Compound & Symmetry & Case & Functional & Remark & Result & observed \\
\hline
hexagonal tungsten disilicide & - & Gd atom occupying a W lattice site, substituted fraction x = 1/9 & PBEsol+SOC & - & calculated HOMO-LUMO energy gap ΔE$_{HL}$ 0.000 eV & - \\
trigonal Ga$_3$AlB$_4$N$_8$ & P3m1 & Si atom occupying a B lattice site (site 2 of 4), Si doping level: 25% & AM05 & - & calculated HOMO-LUMO energy gap ΔE$_{HL}$ 0.000 eV & - \\
tetragonal ZrGeO$_4$ (zirconium germanate) & I4$_1$/a & Cd atom occupying a Zr lattice site, substituted fraction x = 1/4 & DD-PBE0 & doubtful: the k-mesh, or the interpolation on it, may be too coarse & calculated HOMO-LUMO energy gap ΔE$_{HL}$ 0.587 eV & - \\
InGa4Al3Sb8 & R3m & Pb substituting for Ga (site 4 of 4), 1 in 16 & HSE06 hybrid DFT & - & calculated HOMO-LUMO energy gap ΔE$_{HL}$ 0.000 eV & - \\
triclinic Cu$_4$As$_4$ClF$_{19}$ & P1 & - & r2SCANh & not the ground state & calculated HOMO-LUMO energy gap ΔE$_{HL}$ 3.013 eV; highest spin magnetic moment among all atomic sites 0.819 μ_B & - \\
orthorhombic TaNb$_2$AsP$_2$ & Imm2 & neutral vacant Ta site (next to 6 P), 48-atom host supercell & HSE06 hybrid DFT & - & calculated HOMO-LUMO energy gap ΔE$_{HL}$ 0.000 eV & - \\
rhombohedral PbGe$_2$Br$_6$ & R$\bar{3}$m & neutral Li interstitial, 36-atom host supercell & HSE06 hybrid DFT & - & calculated HOMO-LUMO energy gap ΔE$_{HL}$ 0.000 eV & - \\
wurtzite ZnO & P63mc & Rh substituting for Zn, 1 in 18 & optPBE-vdW & - & calculated HOMO-LUMO energy gap ΔE$_{HL}$ 0.000 eV & - \\
kesterite CZTS & - & Au atom occupying a Sn lattice site, substituted fraction x = 1/4 & DFT (PBEsol) & - & calculated HOMO-LUMO energy gap ΔE$_{HL}$ 0.000 eV & - \\
sulphotsumoite (Bi$_3$Te$_2$S) & - & Al atom occupying a Bi lattice site (next to 3 S), substituted fraction x = 1/18 & DFT-LDA & - & calculated HOMO-LUMO energy gap ΔE$_{HL}$ 0.000 eV & - \\
trigonal HfZrSSe$_3$ & P$\bar{3}$m1 & Bi atom occupying a Hf lattice site, substituted fraction x = 1/8 & rVV10 & - & calculated HOMO-LUMO energy gap ΔE$_{HL}$ 0.000 eV & - \\
HgZn2S2Se & R3m & Cl substituting for S (next to 4 Zn), 1 in 8 & DFT (PBEsol) & - & calculated HOMO-LUMO energy gap ΔE$_{HL}$ 0.000 eV & - \\
monoclinic CdIn$_4$Sb$_4$S & Cm & Ge atom occupying a Sb lattice site (site 4 of 4), substituted fraction x = 1/12 & HSE06 hybrid DFT & - & calculated HOMO-LUMO energy gap ΔE$_{HL}$ 0.000 eV & - \\
triclinic Pb$_8$S$_4$Se$_3$Te & P$\bar{1}$ & neutral vacant Se site (site 2 of 2), 32-atom host supercell & HISS+SOC & - & calculated HOMO-LUMO energy gap ΔE$_{HL}$ 0.073 eV & - \\
tetragonal In$_4$PAs$_2$Sb & P$\bar{4}$m2 & Se atom occupying a P lattice site, substituted fraction x = 1/4 & r2SCAN meta-GGA & - & calculated HOMO-LUMO energy gap ΔE$_{HL}$ 0.000 eV & - \\
trigonal PbSe (lead selenide) & P$\bar{3}$m1 & - & M06-SX & - & calculated HOMO-LUMO energy gap ΔE$_{HL}$ 0.189 eV & - \\
rhombohedral ZnSnO$_3$ (zinc metastannate) & R32 & neutral F interstitial, 40-atom host supercell & DD-r2SCANH & - & calculated HOMO-LUMO energy gap ΔE$_{HL}$ 0.000 eV; total magnetization of the cell 1 μ_B; highest spin magnetic moment among all atomic sites 0.112 μ_B & - \\
trigonal Mo$_3$VSeTe$_7$ & P3m1 & As atom occupying a Te lattice site (site 6 of 7), substituted fraction x = 1/21 & TM & doubtful: the moment doesn't fit the electron count, so bands are partly filled on this k-mesh & calculated HOMO-LUMO energy gap ΔE$_{HL}$ 0.000 eV & - \\
In7AlN8 & P3m1 & neutral O interstitial, 48-atom cell & DFT-LDA & - & calculated HOMO-LUMO energy gap ΔE$_{HL}$ 0.024 eV & - \\
trigonal Cd$_2$ZnS$_2$Te & P3m1 & In atom occupying a Cd lattice site (site 4 of 4), In doping level: 6.25% & HSE03 & - & calculated HOMO-LUMO energy gap ΔE$_{HL}$ 0.000 eV & - \\
tetragonal InAl$_5$As$_6$ & P$\bar{4}$m2 & Ge atom occupying an Al lattice site (site 2 of 3), Ge doping level: 20% & DFT (PBEsol) & - & calculated HOMO-LUMO energy gap ΔE$_{HL}$ 0.000 eV & - \\
Ag3PS4 & Pmn21 & Si substituting for S (site 2 of 3), 1 in 16 & DFT (PBEsol) & - & calculated HOMO-LUMO energy gap ΔE$_{HL}$ 0.073 eV; calculated maximum gap around the Fermi energy 0.410 eV & undoped Ag3PS4 (Pmn21): band gap = 2.43 eV (powder, diffuse reflectance) \\
CsKPdH4 & I-4m2 & Sr substituting for Cs, 1 in 4 & r2SCAN0 & - & calculated HOMO-LUMO energy gap ΔE$_{HL}$ 0.000 eV & - \\
tetragonal RuAl$_2$ & I4/mmm & Zr atom occupying a Ru lattice site, substituted fraction x = 1/9 & DFT (PBEsol) & doubtful: the moment doesn't fit the electron count, so bands are partly filled on this k-mesh & calculated HOMO-LUMO energy gap ΔE$_{HL}$ 0.000 eV & - \\
Fe3Al2Si3 & P-1 & - & HLE17 & - & calculated HOMO-LUMO energy gap ΔE$_{HL}$ 0.110 eV & - \\
HgZn3Te4 & R3m & Bi substituting for Te (site 4 of 4), 1 in 16 & HSE06 hybrid DFT & - & calculated HOMO-LUMO energy gap ΔE$_{HL}$ 0.000 eV & - \\
tetragonal La$_2$PdO$_2$ & I4/mmm & Sr atom occupying a La lattice site, substituted fraction x = 1/10 & HSE06 hybrid DFT & - & calculated HOMO-LUMO energy gap ΔE$_{HL}$ 0.000 eV & - \\
Ag2FeSiS4 & Pc & In substituting for Si, 1 in 4 & HSE06 hybrid DFT & - & calculated HOMO-LUMO energy gap ΔE$_{HL}$ 1.519 eV; total magnetization of the cell 17 μ_B; highest spin magnetic moment among all atomic sites 3.867 μ_B & - \\
triclinic In$_5$AlP$_3$As$_3$ & P1 & neutral P self-interstitial, 24-atom host supercell & DFT (PBEsol) & - & calculated HOMO-LUMO energy gap ΔE$_{HL}$ 0.000 eV & - \\
TiVO3 & R32 & neutral Ti-on-V antisite, 40-atom cell & DFT (PBEsol) & - & calculated HOMO-LUMO energy gap ΔE$_{HL}$ 0.000 eV & - \\
monoclinic magnesium tungstate & - & Mn atom occupying a W lattice site, substituted fraction x = 1/4 & DD-r2SCANH & - & calculated HOMO-LUMO energy gap ΔE$_{HL}$ 2.946 eV; total magnetization of the cell 1 μ_B; highest spin magnetic moment among all atomic sites 2.282 μ_B & - \\
monoclinic MgFeF$_4$ & C2/c & - & HSE06 hybrid DFT & - & calculated HOMO-LUMO energy gap ΔE$_{HL}$ 3.999 eV; highest spin magnetic moment among all atomic sites 3.601 μ_B & - \\